Calculated properties

Compound, Space group, Case, Theory, Remark, E_vac − E_VBM [eV], measured
Ga2Al4Se3S3, -, free-standing 2D crystal, DFT-r2SCAN, -, 6.24, -
BaSe2, C2/c, "(010) surface, 4.8 Å film", DFT (LDA), -, 5.48, -
α-potassium tetrahydridoborate, F-43m, "(110) surface plane, 9.5 Å film", DFT-r2SCAN, -, 6.81, -
BiSbSeTe2, -, free-standing 2D crystal, DFT-HSE06, doubtful, 5.37, -
ordered Sb2Se1.5Te1.5, C2/m, "free-standing 2D crystal, 2 layers", SCAN, -, 5.07, -
ordered Sn0.5Ge0.5, P2_1/m, "(010) surface plane, 4.4 Å film, hydrogen-capped", DFT (LDA), -, 4.99, -
indium gallium aluminum phosphide (InGaAlP3), P3m1, "(11-20) surface plane, 4.0 Å film", DFT-PBEsol, -, 5.70, -
ordered CuIn0.5Al0.5O2, C2/m, "(010) surface plane, 7.7 Å film", DFT-HSE06, -, 5.41, -
Pb3Se2Te, P2_1/m, "(010) surface plane, 4.4 Å film", DFT-PBEsol, -, 4.79, -
SiH, P-3m1, "sheet, 1 layer", HSE06@PBE, -, 5.51, -
ordered W0.5Mo0.5Te0.5S1.5, -, free-standing 2D crystal, HSEsol, doubtful, 5.23, -
Zn2NCl, Pna21, "(100) surface, 9.1 Å film", PBE+D3, -, 5.68, -
ordered Ga0.5Al0.5N, P3m1, "(11-20) surface plane, 4.7 Å film", HSE06@PBE, -, 6.32, -
zinc-blende Si0.5Ge0.5, -, "(110) surface plane, 15.7 Å film, hydrogen-capped", PBE0@PBE, -, 5.10, -
yttrium scandium indium nitride (YScInN3), Imm2, "(010) surface plane, 9.4 Å film", optB88-vdW, -, 4.15, -
AlInNSb, P3m1, "(11-20) surface plane, 7.8 Å film", DFT-r2SCAN, -, 4.72, -
baddeleyite-type titanium(IV) oxide, -, "(001) surface plane, 7.5 Å film", DFT-r2SCAN, -, 8.04, "TiO2 (P42/mnm): ionisation energy 7.57 eV (single crystal, (001) face, UPS work function plus XPS valence-band edge)"
trimagnesium diphosphide (Mg3P2), Pn-3m, "(111) surface plane, 6.9 Å film", revPBE+D3, -, 3.81, -
zinc tin trioxide (ZnSnO3), C2/m, "(001) surface plane, 5.8 Å film", DFT (LDA), -, 7.94, -
ordered In0.5Ga0.5As, P3m1, "(11-20) surface plane, 10.4 Å film", r2SCAN+rVV10, -, 5.27, -
WSSe, P-3m1, "free-standing 2D crystal, 1 layer", DFT (LDA), doubtful, 5.74, -
ordered In0.75Ga0.25P, Cm, "(010) surface plane, 6.1 Å film", r2SCAN+rVV10, -, 5.48, -
rock-salt calcium monotelluride, Fm-3m, "(110) surface plane, 20.0 Å film", DFT-r2SCAN, -, 4.48, -
ZnPS3, C2/m, "sheet, 1 layer", r2SCAN+D3(BJ), -, 6.32, -
cadmium monoantimonide (CdSb), Pbca, "(001) surface plane, 4.4 Å film", DFT-PBE, -, 4.48, -
ordered Hf0.5Zr0.5O2, Pc, "(010) surface plane, 10.0 Å film", HSE06@PBE, -, 8.23, -
zinc-blende scandium(III) nitride, -, "(110) surface plane, 6.8 Å film", DFT-HSE06, -, 4.20, -
wurtzite InAs, P63mc, "(10-10) surface, 14.9 Å film", DFT-PBEsol, -, 4.86, InAs (F-43m): ionisation energy 5.31 eV (photothreshold)
ordered In0.5Ga0.5Se, R3m, "free-standing 2D crystal, 2 layers", HSE06@PBE, doubtful, 6.08, -
rutile MgF2, P42/mnm, "(001) surface, 4.5 Å film", DFT (LDA), -, 7.76, -
cubic boron monoarsenide, F-43m, "(110) surface plane, 16.9 Å film", PBE0@PBE, -, 5.76, -
PbF2, Fm-3m, "(111) surface, 3.4 Å film", DFT-r2SCAN, -, 6.92, -